First-principles data

| Formula | Symmetry | System | Functional | Volume [Å³ per atom] | experiment |
|---|---|---|---|---|---|
| K2NaCoF6 | Immm | - | r²SCAN+U | 14 | - |
| BiMgO2Br | Amm2, No. 38 | - | r²SCAN+rVV10 | 18 | - |
| NbRh | P4/mmm, No. 123 | - | GGA-PBE | 16 | volume 15.38 Å³/atom (diffraction) |
| Rb2MoO4 | Fd-3m, No. 227 | - | r²SCAN | 20 | Rb2MoO4 (C2/m): volume 20.24 Å³/atom (diffraction) |
| RaAl2Se4 | C222 | - | HSEsol | 29 | - |
| spinel ZnCo2O4 | - | without spin polarization | r²SCAN+U | 9 | - |
| Pb6Al2Ge6O21 | P321, No. 150 | - | r²SCAN+rVV10 | 14 | - |
| LiRh6Si4 | P-6m2, No. 187 | - | r²SCAN | 14 | - |